Simulation summary

## scandium vanadium oxide ScV$_2$O$_4$ [Fd$\bar{3}$m]
r2SCAN meta-GGA results
modulus of elasticity in shear: 50 GPa
elastic modulus: 139 GPa

## Li$_6$Mg$_5$Ni$_{14}$Cu$_4$Bi$_{16}$ (0001) surface [R$\bar{3}$m]
r2SCAN meta-GGA results
remark: on (0001), next to Ni
E$_a$(H$_2$* dissociation, r2SCAN): 0.36 eV
r2SCAN final-state (FS) energy of H$_2$ split into neighbouring adsorbates: -0.10 eV

## terbium iron silicide Tb$_2$FeSi$_2$ [C2/m]
r2SCAN meta-GGA results
K$_0$: 92 GPa

## SrLaAlZrO$_6$ (11$\bar{2}$0) surface [R3]
r2SCAN meta-GGA results
surface energy per unit area: 1.37 J m⁻²

## NbTeSeI2 [P1]
r2SCAN+D4 results
ρ: 5.63 g cm⁻³

## Mg$_2$SiO$_4$ (magnesium orthosilicate) [Imma]
HSE06 hybrid DFT results
E$_{form}$: -2.88 eV atom⁻¹
experiment: Mg2SiO4 (forsterite, Pnma): formation enthalpy = -2178 kJ/mol (298 K)

## Mg$_2$Si$_2$AsP$_3$ [C2]
the study of doping limits (r2SCAN, against HSE06's band edges) results
n-type dopability limit below the conduction-band minimum (CBM): -0.28 eV
VBM-referenced Fermi energy at the hole-doping limit: 0.31 eV
larger of the doping-limit offsets E$_C$ − E$_{lim}$(n) and E$_{lim}$(p) − E$_V$: 0.31 eV

## Ca3CrN3 [Cmcm]
r2SCAN meta-GGA results
magnetic moment: 0.00 μB/atom

## cesium scandium tin telluride CsSc$_2$SnTe$_2$ [P$\bar{3}$m1]
r2SCAN meta-GGA results
magnetic moment: 0.00 μB/atom

## copper tungsten oxide Cu$_2$WO$_4$ [C2/c]
r2SCAN meta-GGA results
ρ: 7.08 g cm⁻³
crystal binding energy relative to isolated atoms: 5.39 eV atom⁻¹

## YAgBr$_2$Cl$_2$ [Cmmm]
HSEsol results
calculated smallest direct gap: 3.50 eV
ρ: 4.05 g cm⁻³
energy above the convex hull of competing phases: 41 meV/atom

## manganese titanium oxide MnTi$_2$O$_5$ [Pbam]
r2SCAN meta-GGA results
ρ: 4.31 g cm⁻³
energy above the convex hull of competing phases: 90 meV/atom
crystal binding energy relative to isolated atoms: 6.27 eV atom⁻¹

## PdSbO$_4$ [Cmmm]
r2SCAN meta-GGA results
ρ: 6.98 g cm⁻³
energy above the convex hull of competing phases: 34 meV/atom
crystal binding energy relative to isolated atoms: 4.02 eV atom⁻¹
DOS(E$_F$): 0.19 per eV per atom

## CaH$_4$P$_2$O$_8$ (monocalcium phosphate) [P$\bar{1}$]
r2SCAN meta-GGA results
V/N: 10.0 Å³ per atom
experiment: volume = 10.05 Å³/atom (diffraction)

## YSc2Rh [Pnma], (100) surface
r2SCAN meta-GGA results
remark: on (100), with the saddle 0.76 eV below the gas
r2SCAN activation energy for H$_2$O dissociation from the gas phase: 0.00 eV

## Na$_2$MgGeO$_4$ (110) surface [Pc]
r2SCAN meta-GGA results
remark: may be polar
surface energy per unit area: 0.94 J m⁻²

## MnW17S36 [Amm2]
r2SCAN+rVV10 results
ρ: 7.38 g cm⁻³
energy above the convex hull of competing phases: 32 meV/atom
crystal binding energy relative to isolated atoms: 5.64 eV atom⁻¹

## orthorhombic magnesium germanium nitride [Pna2$_1$]
r2SCAN meta-GGA results
V/N: 11.7 Å³ per atom

## Ag5Nb8O24 [P222]
r2SCAN meta-GGA results
ρ: 5.91 g cm⁻³
crystal binding energy relative to isolated atoms: 5.83 eV atom⁻¹
DOS(E$_F$): 0.226 per eV per atom

## ZrNiGe half-Heusler, temperature: 300, doping: 20
r2SCAN with spin-orbit coupling results
electron conductivity effective mass m*$_c$ (n = 10²⁰ cm⁻³, T = 300 K): 0.69 m_0
n-type PF_max (300 K, τ = 10 fs): 17.7 μW/(cm K²)
doping-optimised n-type power factor along the most favourable axis at 300 K for a 10 fs scattering time: 17.7 μW/(cm K²)
hole conductivity effective mass m*$_c$ (p = 10²⁰ cm⁻³, T = 300 K): 0.91 m_0
p-type PF_max (300 K, τ = 10 fs): 20.8 μW/(cm K²)
p-type PF_max (best axis, 300 K, τ = 10 fs): 20.8 μW/(cm K²)

## AgPS$_3$ [P4$_2$/mnm], P-site Si
the study of a defect (r2SCAN+rVV10, against HSE06's band edges) results
E$_{form}$ (mid-gap Fermi level, growth conditions favoring the defect): 0.21 eV

## Rh-Pt-Ga compound RhPt$_4$Ga$_2$ [Ibam]
RPBE results
ΔE_H (RPBE): -0.35 eV

## HgAl$_2$SiO$_6$ [C2]
DD-RSH-CAM with spin-orbit coupling results
calculated band-gap energy: 5.07 eV

## cadmium tantalum oxide Cd$_4$Ta$_2$O$_9$ [P2$_1$/c]
HSE06 hybrid DFT results
calculated smallest direct gap: 3.88 eV
calculated band gap including spin-orbit coupling: 3.81 eV